With r²SCAN, we obtain for SrLaPdIn [F-43m] a ρ_calc of 6.526 g/cm³, a mean NN distance of 3.332 Å, a lattice constant a of 7.696 Å and a ⟨d_NN⟩ (Pd site, 8-fold coordination) of 3.332 Å.

Calculations on AlMgSn2Sr [I-4m2] with PET-OMAD-S (machine-learned potential) yield a volume of 26.4 Å3/atom.

Calculations on CoKTe2 [R3m] with PET-OMat-S (machine-learned potential) yield a stiffness matrix element C44 of 16.76 GPa, a Poisson's ratio (Voigt–Reuss–Hill average) of 0.276, a polycrystalline longitudinal sound velocity of 3.389 km s⁻¹, a transverse elastic wave velocity in the polycrystal of 1.884 km s⁻¹ and an elastic-constant Debye temperature T_D of 208.5 K.

With SCAN, we obtain for STeW [F-43m] (lattice fixed to that of SnSTe) a DOS within ~0.4 eV of E_F of 0.818 states/eV per atom.

With r²SCAN+rVV10, we obtain for NbAlCo4 [F-43m] a volume of 11.8 Å3/atom.

With r²SCAN, we obtain for AuPtY2 [P4/mmm] an E_f of -1.11 eV atom⁻¹.

With PBEsol, we obtain for Au2ClCs3HRb [Pm] a B_0 of 11 GPa.

Calculations on AsISr2 [R-3m] with r²SCAN+SOC yield a volume of 36.2 Å3/atom.

With PET-OMAD-S (machine-learned potential), we obtain for AgLi2Sn [F-43m] a B_0 of 52 GPa.

With PBEsol, we obtain for Br6CsIn2Rb [Cm] a transverse elastic wave velocity in the polycrystal of 0.884 km s⁻¹ and an elastic-constant Debye temperature T_D of 84.60 K.

Calculations on Sc2Se3 [Pnma] with HSE06 yield a ρ_calc of 5.063 g/cm³, a mean NN distance of 2.716 Å, a lattice constant a of 7.575 Å, a b lattice parameter of 3.752 Å and a c-axis lattice parameter of 15.09 Å. As measured, Sc2Se3 (Sc2S3 type, orthorhombic, Fddd) has a density of 4.55 g/cm³ (298 K).

With PBEsol, we obtain for C3Zn2 [C2/m] an E_f of 0.65 eV atom⁻¹.

With r²SCAN, we obtain for B2 MnPd [Pm-3m] (biaxially strained by -2% in the (110) plane) (remark: not the ground state) a volume of 14.8 Å3/atom. In the lab, unstrained MnPd (Pm-3m) shows a volume of 15.63 Å³/atom (diffraction).

With SevenNet-l3i5+D3(BJ) (machine-learned potential), we obtain for INaO6Sr2 [R-3] a min. optical phonon freq. at Γ (imag. as negative) of 48.77 cm-1.

With HISS, we obtain for HgNa2Se4Si [I-42m] a min. optical phonon freq. at Γ (imag. as negative) of 33.04 cm-1.

Calculations on Ca2PtSe [R-3m] with TASK yield a calculated energy band gap of 1.79 eV.

With PBEsol, we obtain for Cu4S2Se3Sn2Te [P1] a volume of 22.5 Å3/atom.

With SevenNet-0 (machine-learned potential), we obtain for AlAu5Hf [P4/mmm] (remark: doubtful: it relaxed to a cell whose proportions differ from the given one's by over 8%) a min. optical phonon freq. at Γ (imag. as negative) of 40.86 cm-1.

With r²SCANh, we obtain for Ba2Nb2O7 [C2/m] (under 8 GPa) a calculated E_g (direct) of 4.515 eV.

Calculations on GaNi2Y2 [Immm] (biaxially strained by +1.5% in the (001) plane) with PBEsol yield a volume of 18.1 Å3/atom.

With mBEEF, we obtain for NaO [P63/mmc] (under 4.5 GPa) a volume of 11.4 Å3/atom. Experimentally, NaO (P-62m) at ambient pressure has a volume of 12.40 Å³/atom (diffraction).

Calculations on SrPdGa3 [I4mm] (on the lattice of SrPdAl3) with PBEsol yield a ρλ along the c-axis of 15.42 10⁻¹⁶ Ω m².

With HSE06, we obtain for Ba2ScTaO6 [P4/mmm] an E_f of -3.34 eV atom⁻¹.

With r²SCAN, we obtain for AlRuTa2 [Immm] (lattice fixed to that of Mo2RuAl) an electrical resistivity at 300 K of 18.3 μΩ·cm.

With PBEsol, we obtain for CdCu2Se2SiTe2 [Fmm2] an E_f of -0.23 eV atom⁻¹.

With r²SCAN, we obtain for Mg3O8V2 [Cmce] ([001] axis strained uniaxially by +1.2%) (remark: without LO-TO splitting) a highest phonon wavenumber at q = 0 (without LO–TO splitting) of 925 cm-1.

Calculations on AsAu2PSr2 [Amm2] with HSE06 yield a calculated energy band gap of 0.61 eV.

Calculations on H2LiO3PS [Cm] with MS0 yield an E_f of -1.53 eV atom⁻¹.

With HSE06, we obtain for GaN2Nb [P3m1] a volume of 12.4 Å3/atom.

With PBEsol, we obtain for β-Be3N2 (biaxially strained by +2.4% in the (0001) plane) a calculated E_g (direct) of 4.495 eV. As measured, Be3N2 (Ia-3) has a band gap of 3.8 eV (film, ellipsometry).

With r²SCAN, we obtain for Al2GaN3 [Imm2] a longest N–X distance (X = first-shell neighbor) of 1.957 Å.

With r²SCAN, we obtain for Al2CaSi2 [P63/mmc] (remark: doubtful: it includes the strain energy of another functional's geometry) an E_f of -0.31 eV atom⁻¹.